DFT results

DFT (PBEsol) gives tantalum nitride (TaN) (space group P6_3/mmc, hexagonal) (-4.5% equibiaxial strain in (0001)) a mean atomic volume of 10 Å^3/atom. Experimentally, unstrained TaN (P63/mmc) has a volume of 9.89 Å³/atom (diffraction).
DFT (PBE) gives ordered Sn0.125Si0.875C (space group R3m, rhombohedral) (+3% equibiaxial strain in (0001)) an a of 3.251 Å, a lattice parameter c of 61.83 Å, a crystallographic density Dx of 3.620 g/cm3, an average nearest-neighbor distance of 1.912 Å, a min. Si–1NN distance of 1.857 Å and a first-shell Si bond distance (max.) of 1.975 Å.
MACE-MPA-0 (machine-learned potential) predicts that LiRhPtBi (space group F-43m) has a formation energy from the elements of -0.3 eV/atom.
SevenNet-l3i5 (machine-learned potential) predicts that hexagonal-diamond germanium (space group P6_3/mmc, hexagonal) (-0.75% equibiaxial strain in (0001)) (remark: without LO-TO splitting) has a highest-frequency Γ mode without LO–TO splitting of 223 cm^-1. Experimentally, unstrained Ge (4-layer polytype, P63/mmc) has a highest zone-centre phonon of 299 cm⁻¹ (powder, Raman).